According to DFT (PBEsol), Mg2ZnV2O8 in C2/m has a low-frequency dielectric constant of 11.
According to DFT (r2SCAN), the (100) surface of CaMg5La2 in I4/mmm (7.4 Å film) has a density of states within about 0.2 eV of the Fermi energy of 1.084 states/eV per atom.
According to HSE12s, GaB$_3$N$_3$P in P3m1 has a calculated direct gap E$_g$,dir of 1.704 eV.
At the MS1 level, oxygen-site nitrogen (NO) (1-fold site) in ordered Sr$_{0.5}$Ca$_{0.5}$SO$_4$ in P$\bar{3}$m1 (1 out of 24) shows a calculated largest spacing between adjacent energy levels near the Fermi level of 4.566 eV and a calculated E$_{gap}$ (HOMO-LUMO) of 0.000 eV.
At the rVV10 level, a sheet of ZrSnS4 in P21/m (2 layers) shows an IP of 6.8 eV.
At the MS-PBEl level, the (11-20) surface of NbPtGe in P-6m2 (10.8 Å film) (remark: doubtful: it includes the strain energy of another functional's geometry) shows a γ$_{surf}$ of 1.7 J/m^2.
At the DFT (r2SCAN) level, Ge substituting for P (site 2 of 2) in B2PSb in R3m (1 in 18) shows a lattice parameter a of 3.473 angstrom, a c-axis length of 34.17 angstrom, an avg. dopant–NN distance (4 neighbors) of 2.138 angstrom and a volume change per atom of 0.224 %.
According to DFT (r2SCAN), a (001)-oriented slab of Au$_2$Cu (thickness t ≈ 11 Å) (remark: doubtful) has a work function Φ of 5.0 eV.
At the TM level, tantalum-site vanadium (site 1 of 4) in Ta$_5$Mo$_3$ in I4mm (1 out of 20) (remark: doubtful: it includes the strain energy of another functional's geometry) shows a ΔE$_{sub}$ of 0.3 eV.
According to r²SCAN+SOC, the (010) La$_2$AgF$_8$ surface in C2/m (11.3-Å-thick slab) has a calculated bandgap energy of 0.0 eV.
According to r²SCAN+rVV10, selenium-site chromium (CrSe) (site 1 of 3) in ZrSe$_3$ in P2$_1$/m (1 out of 24) has a lattice parameter a of 5.298 angstrom, a cell parameter along the b axis of 3.756 angstrom, a c-axis length of 9.494 angstrom, an average distance from the dopant site to its nearest neighbor of 2.547 angstrom and a volume change per atom of -2.072 %.
At the hybrid DFT (HSE06) level, Ag$_2$PbGeS$_4$ in Ama2 shows a calculated largest spacing between adjacent energy levels near the Fermi level of 2.303 eV and a calculated E$_{gap}$ (HOMO-LUMO) of 2.303 eV. In experiments on it, the band gap is 1.68 eV (orthorhombic).
At the optPBE-vdW level, neutral antisite tantalum on the cobalt sublattice (TaCo) in TaCo in P6$_3$/mmc (Co-rich environment, 36 atoms per supercell) (remark: doubtful: it includes the strain energy of another functional's geometry) shows a defect formation enthalpy ΔH$_f$ of 1.8 eV.
According to DD-RSH-CAM, SnBr$_2$ in P6$_3$/m has a calculated largest spacing between adjacent energy levels near the Fermi level of 3.817 eV and a calculated E$_{gap}$ (HOMO-LUMO) of 3.817 eV. When SnBr2 (Pnma) is measured, the band gap is 3.4 eV (powder, 300 K, diffuse reflectance).
At the DFT (PBEsol) level, a neutral zirconium monovacancy (VZr) (17-fold site) in Zr$_5$Sn$_3$C in P6$_3$/mcm (calculated in a cell of 36 atoms) (remark: doubtful: the average over energy may be far from the value at the Fermi level itself, and can even change the other way) shows a density of states within about 0.4 eV of the Fermi energy of 0.591 states/eV per atom.
At the HLE17 level, neutral antisite platinum on the palladium sublattice (PtPd) (site 1 of 3) in Pt$_3$Pd$_5$ in R$\bar{3}$m (calculated in a cell of 32 atoms) shows a density of states within about 0.4 eV of the Fermi energy of 1.607 states/eV per atom.